Simulation summary

crystal; symmetry; system; theory; remark; result; expt.
ZrSi2O6; C222; +1.2% equibiaxial strain in (001); PBE; doubtful; hole mass (harmonic mean over directions) 2.004 m_e; -
ordered Hf0.6Zr0.4S2; -; ultrathin sheet, uniaxially strained by +0.5% along a shortest lattice vector; PBEsol; -; "hole mass (harmonic mean over directions) 0.243 m_e; energy relative to the unstrained cell 0.198 meV/atom; uniaxial stress, positive in tension 0.391 N/m"; -
Si6CSn5; Cm; [100] axis strained uniaxially by +2.4%; PBE; -; "lattice constant a 17.44 Å; lattice constant b 3.189 Å; lattice constant c 9.755 Å; density 4.776 g/cm³; mean distance to the nearest neighbour 2.359 Å; shortest distance from Sn to its first shell of neighbours 2.345 Å"; -
TiNbVN3; Imm2; -; PBE; -; computed band gap 0.00 eV; -
Sn6C5Ge; P3m1; at 8 gigapascals; PBE+D3; -; density of states within about 0.4 eV of the Fermi level 0.150 states/eV per atom; -
YAlO3 (yttrium orthoaluminate); Imma; -2% equibiaxial strain in (001); MACE-MPA-0 (machine-learned potential); -; volume 10.1 Å³/atom; unstrained YAlO3 (P63/mmc): volume = 12.34 Å³/atom (diffraction)
ilmenite cadmium metastannate; -; [0001] axis strained uniaxially by +1.5%; LDA; -; electron effective mass 0.18 m_e; -
SnPtS2Se2; -; sheet, +1.2% biaxial strain in its plane; rVV10; doubtful; ionization potential 6.10 eV; -
PbGe2Se3; P-3m1; -; r²SCAN; -; formation energy -0.30 eV/atom; -
InAl2Sb3; Cm; Cm ordering, 50% unlike pairs; MACE-MPA-0 (machine-learned potential); -; volume 31.8 Å³/atom; -
VGeAl; Fdd2; -; PBEsol; -; density of states within about 0.2 eV of the Fermi level 0.425 states/eV per atom; -
ordered WS0.25Se1.75; P3m1; +2.4% (0001) biaxial strain, out-of-plane dimension fixed; GFN1-xTB (tight binding); -; "hole mass (harmonic mean over directions) 0.771 m_e; energy relative to the unstrained cell 13.46 meV/atom; mean in-plane stress, positive in tension 4.602 GPa"; -
3R-niobium disulfide; R3m; -; PBE+D3(BJ); -; volume 18.5 Å³/atom; -
Mg2Cd4S3Se3; P3m1; -; BLYP; doubtful: it includes the strain energy of another functional's geometry; formation energy -0.93 eV/atom; -
ordered Mg0.5Cd0.5S0.75Se0.25; Cmmm; -1% equibiaxial strain in (010); PET-OMAD-S (machine-learned potential); without LO-TO splitting; highest zone-center phonon 298 cm-1; -
ordered Sc0.25In0.25Al0.5N; I-42m; -; PBE; -; "density 4.370 g/cm³; mean distance to the nearest neighbour 1.985 Å"; -
B2 MgAg; Pm-3m; -; PBEsol; -; "density of states within about 0.2 eV of the Fermi level 0.286 states/eV per atom; mean Fermi velocity 12.87 10⁵ m/s"; -
TaPtS4; C2/m; at 1 gigapascals; PBE+D3(BJ); -; volume 18.6 Å³/atom; -
Mn5GeSi2; Amm2; -; PBE; -; "lattice constant a 4.849 Å; lattice constant b 12.05 Å; lattice constant c 6.996 Å"; -
HfTi4V2N7; R3m; -; PET-OMat-S (machine-learned potential); -; volume 9.7 Å³/atom; -
RhCo3; Pmm2; [001] axis strained uniaxially by +1.5%; PBE; -; magnetic moment 1.42 μB/atom; -
InGa2P3; R3; at 4.5 gigapascals; PBE; -; computed band gap 1.06 eV; -
ordered PbS0.25Se0.5Te0.25; Pmm2; -4.5% equibiaxial strain in (001); rev-vdW-DF2; -; computed band gap 0.70 eV; -
CoIn3; P4_2/mnm; -0.75% equibiaxial strain in (001); PET-OMAD-S (machine-learned potential); -; volume 20.0 Å³/atom; unstrained CoIn3 (P42/mnm): volume = 20.68 Å³/atom (diffraction)
YScAl2N4; Pmm2; -; PBEsol; -; hole mass (harmonic mean over directions) 0.419 m_e; -
Sc5PtSb3; P6_3/mcm; -1.5% equibiaxial strain in (0001); PBE; -; strain normal to the (0001) plane 2.889 %; -
ordered Sn0.25Si0.75C; P3m1; -; PET-OMAD-S (machine-learned potential); without LO-TO splitting; highest zone-center phonon 883 cm-1; -
MgPb; Pmma; -; PBEsol; doubtful; density of states within about 0.2 eV of the Fermi level 0.395 states/eV per atom; -
NbW2CN2; Cm; -0.75% equibiaxial strain in (001); PBEsol; -; computed band gap 0.00 eV; -
ordered In0.25Al0.5Ga0.25P0.75Sb0.25; P1; -; vdW-DF-cx; -; electron effective mass 0.14 m_e; -
Mo2Al; I4/mmm; at the lattice parameters of Cr2Al; PBEsol; -; "density of states within about 0.2 eV of the Fermi level 0.948 states/eV per atom; mean Fermi velocity 3.269 10⁵ m/s"; -
HfNb2TiC4; C2/m; -1.5% biaxial strain in the (100) plane, other dimensions held; r²SCAN; -; "mean distance to the nearest neighbour 2.197 Å; shortest distance from Ti to its first shell of neighbours 2.200 Å; longest distance from Ti to its first shell of neighbours 2.201 Å"; -